MoAgNi2 in Pmm2
functional: MACE-MPA-0 (machine-learned potential)
V/N: 13.7 Å³ per atom

HfAuAgZn in F-43m
functional: HSE06
remark: without LO-TO splitting
ω_max(Γ): 141 cm⁻¹

V2Ba2Se2OF2 in I4/mmm, #139, under uniaxial strain of +0.75% in the [100] direction
functional: HSE06
remark: not the ground state
largest local spin magnetic moment μ_spin: 2.395 Bohr magnetons
strain energy: 0.417 meV per atom
uniaxial stress (+ tensile, − compressive): 0.905 GPa

Ag3YGe in P4mm, #99
functional: HSE06
incompressibility: 73 GPa

NaSbTe2 in P4mm
functional: r2SCAN
V/N: 32.3 Å³ per atom

MgCaSrAsP in Cmc21, #36
functional: PBEsol
shear modulus (VRH average): 32.42 GPa
E_VRH: 79.10 GPa
νH: 0.220
longitudinal wave velocity of the polycrystalline aggregate: 5.127 km s⁻¹
polycrystalline transverse sound velocity: 3.072 km s⁻¹

rock-salt aluminium nitride, +1% (001) biaxial strain
functional: WC
calculated min. direct gap: 5.328 eV
expt.: AlN (F-43m): smallest direct gap 5.93 eV (film, spectroscopic ellipsometry)

SnHgCu2Te3Se in Cm, #8
functional: optPBE-vdW
calculated energy band gap: 0.00 eV